| Crystal | Symmetry | Theory | Volume [Å³ per atom] | experimental value |
|---|---|---|---|---|
| PbCaOPo | P4/nmm, no. 129 | PET-MAD-S 1.6 (machine-learned potential) | 26.6 | - |
| La$_{5}$BaSb$_{6}$ | C2/m, no. 12 | MACE-MPA-0 (machine-learned potential) | 36.8 | - |
| Zn3HgSe2Te2 | Cm | r²SCAN | 27.1 | - |
| Sr$_{2}$SCl$_{2}$ | C2/m, no. 12 | vdW-DF2 | 31.2 | - |
| Al3Ga5As7Sb | Pm | r²SCAN | 23.6 | - |
| cesium tetrafluoroborate | Pnma, no. 62 | HSE06 | 18.7 | volume = 18.12 Å³/atom (diffraction) |
| Hf2ZrNiPd3As4 | Cm | HSE06 | 19.2 | - |
| Li2PtO3 | C2/m | r2SCAN+rVV10 | 9.2 | - |
| LuYSrF$_{8}$ | C2, no. 5 | PET-MAD-S 1.6 (machine-learned potential) | 12.9 | - |
| Sc4Li2AlGa3 | Amm2 | PET-OMAD-S (machine-learned potential) | 19.0 | - |
| ScInGa2Al3N7 | Cm | PBEsol | 11.9 | - |
| BeGeN2 | I-42d | HSE06 | 9.1 | - |
| ordered Cs$_{0.5}$K$_{0.5}$Mg$_{0.5}$Cd$_{0.5}$Sb | Pmm2, no. 25 | r²SCAN | 35.2 | - |
| PtTeCl2 | P-1 | r2SCAN+rVV10 | 24.5 | - |
| tungsten sulfoselenide | Cm, no. 8 | MACE-MPA-0+D3(BJ) (machine-learned potential) | 19.2 | - |
| Mn$_{4}$VTi$_{3}$ | P4/mmm, no. 123 | vdW-DF3-opt2 | 12.5 | - |
| ordered Cd$_{0.6}$Zn$_{0.1}$Hg$_{0.3}$Se$_{0.2}$Te$_{0.8}$ | Pm, no. 6 | PET-MAD-S 1.6 (machine-learned potential) | 33.3 | - |
| iron diantimonide | Pnnm, no. 58 | PBEsol | 19.3 | volume = 20.32 Å³/atom (diffraction) |
| AlNi$_{5}$ | P$\bar{6}$2m, no. 189 | r²SCAN | 10.8 | - |
| TaZr$_{2}$Si$_{2}$ | P4/mbm, no. 127 | LDA | 16.9 | - |
| GeGaBiSe | P3m1, no. 156 | HSE06+D3 | 28.7 | - |
| ordered Sr$_{0.5}$Ca$_{0.5}$MoO$_{4}$ | I$\bar{4}$, no. 82 | PBEsol | 13.6 | - |
| ordered Hf$_{0.25}$Ti$_{0.75}$O$_{2}$ | Immm, no. 71 | r2SCAN+D3(BJ) | 10.9 | - |
| CaCu$_{2}$SiTe$_{4}$ | Fmm2, no. 42 | r²SCAN | 29.6 | - |